DFT results

Compound, Space group, Case, Theory, Calculated energy gap [eV], experimental value
ReO3(10-10) surface, P6/mmm, film 15.4 angstroms in thickness, HSE12s+SOC, 0.00, "bulk ReO3 (Pm-3m): band gap 0 eV (a metal, no gap)"
PtBa2(11-20) surface, R-3m, film 9.0 angstroms in thickness, WC, 0.00, -